Q: What does PBEsol give for bcc K (under 6 GPa)?
A: The elastic stiffness constant C44 is 6.32 GPa, the VRH Poisson's ratio is 0.426, the longitudinal wave velocity of the polycrystalline aggregate is 3.987 km s⁻¹, the polycrystalline transverse sound velocity is 1.428 km s⁻¹ and the Debye temperature (elastic) is 140.9 K.
Experiment gives K (Im-3m) at ambient pressure a C44 of 1.88 GPa (single crystal, 298 K, adiabatic), a longitudinal speed of sound of 2600 m/s, or 2.6 km/s, a transverse speed of sound of 1230 m/s, or 1.23 km/s (at 12 MHz) and a Debye temperature of 100 K (approximate value). Experiment gives K (bcc, Im-3m) at ambient pressure a Poisson's ratio of 0.35.

Task: estimate the SevenNet-l3i5 (machine-learned potential) result for tetragonal Pt₂CuAl (No. 119).
Answer: elastic stiffness constant C44 15.65 GPa, VRH Poisson's ratio 0.425, longitudinal wave velocity of the polycrystalline aggregate 4.042 km s⁻¹, polycrystalline transverse sound velocity 1.456 km s⁻¹ and Debye temperature (elastic) 202.3 K

Task: estimate the PET-OMAD-S (machine-learned potential) result for tetragonal AlB₂P₂As (No. 119).
Answer: elastic stiffness constant C44 87.09 GPa, VRH Poisson's ratio 0.250, estimated Vickers hardness (empirical correlation) 10.95 GPa, longitudinal wave velocity of the polycrystalline aggregate 7.957 km s⁻¹, polycrystalline transverse sound velocity 4.595 km s⁻¹ and Debye temperature (elastic) 616.5 K

Q: What does PBE give for cubic Au (No. 225)?
A: The elastic stiffness constant C44 is 27.46 GPa, the Drude plasma energy ħω_p averaged over directions is 8.765 eV, the (ρλ)_avg over directions is 8.633 10⁻¹⁶ Ω m², the VRH Poisson's ratio is 0.435, the longitudinal wave velocity of the polycrystalline aggregate is 3.024 km s⁻¹ and the polycrystalline transverse sound velocity is 1.023 km s⁻¹.
As measured, it has a C44 of 42 GPa (cubic, single crystal, 296.5 K), a plasma energy of 9 eV, a Poisson's ratio of 0.42, a longitudinal speed of sound of 3.24 km/s (polycrystal, 295 K) and a transverse speed of sound of 1200 m/s (293 K, hard-drawn).

Q: What does PET-OMAD-S (machine-learned potential) give for CdHgTe2 (P-4m2)?
A: The elastic stiffness constant C44 is 17.17 GPa, the VRH Poisson's ratio is 0.370, the longitudinal wave velocity of the polycrystalline aggregate is 2.806 km s⁻¹, the polycrystalline transverse sound velocity is 1.274 km s⁻¹ and the Debye temperature (elastic) is 131.5 K.

Task: estimate the PBEsol result for B2 YMg (Pm-3m).
Answer: elastic stiffness constant C44 40.44 GPa and VRH Poisson's ratio 0.286
When it is measured, the C44 is 39 GPa.

Q: What does PET-OMAD-S+D3(BJ) (machine-learned potential) give for tetragonal CaAl₂Se₄ (No. 82)?
A: The elastic stiffness constant C44 is 16.81 GPa, the VRH Poisson's ratio is 0.280, the longitudinal wave velocity of the polycrystalline aggregate is 3.845 km s⁻¹, the polycrystalline transverse sound velocity is 2.126 km s⁻¹ and the Debye temperature (elastic) is 245.6 K.

Task: estimate the PET-OMAD-S (machine-learned potential) result for 4H-Ge (P63/mmc).
Answer: elastic stiffness constant C44 36.48 GPa, VRH Poisson's ratio 0.232, estimated Vickers hardness (empirical correlation) 6.141 GPa, longitudinal wave velocity of the polycrystalline aggregate 4.693 km s⁻¹, polycrystalline transverse sound velocity 2.772 km s⁻¹ and Debye temperature (elastic) 322.5 K
In the lab, Ge (Fd-3m) shows a microindentation hardness of 800 kgf/mm² (single crystal), a longitudinal speed of sound of 5.5 km/s (single crystal) and a transverse speed of sound of 3.1 km/s (293 K). In the lab, Ge (diamond, Fd-3m) shows a Poisson's ratio of 0.26 (300 K). In the lab, Ge (phase not stated) shows a Debye temperature of 374 K (low-temperature value).

Task: estimate the PBE result for NaCl-type KH.
Answer: elastic stiffness constant C44 10.32 GPa, VRH Poisson's ratio 0.194, longitudinal wave velocity of the polycrystalline aggregate 4.397 km s⁻¹, polycrystalline transverse sound velocity 2.710 km s⁻¹ and Debye temperature (elastic) 312.6 K

Q: What does PBEsol give for 2H-AgCoO₂ (No. 194)?
A: The elastic stiffness constant C44 is 22.59 GPa and the VRH Poisson's ratio is 0.361.

Q: What does PET-OMAD-S (machine-learned potential) give for D0c Pt₃Al?
A: The elastic stiffness constant C44 is 106.0 GPa, the maximum zone-centre vibrational frequency of the computational cell is 257.8 cm⁻¹, the VRH Poisson's ratio is 0.333, the longitudinal wave velocity of the polycrystalline aggregate is 4.446 km s⁻¹, the polycrystalline transverse sound velocity is 2.226 km s⁻¹ and the Debye temperature (elastic) is 304.7 K.

Task: estimate the PET-OMAD-S (machine-learned potential) result for trigonal HgZn₂S₂Te (No. 156).
Answer: elastic stiffness constant C44 18.41 GPa, VRH Poisson's ratio 0.341, longitudinal wave velocity of the polycrystalline aggregate 3.802 km s⁻¹, polycrystalline transverse sound velocity 1.866 km s⁻¹ and Debye temperature (elastic) 216.1 K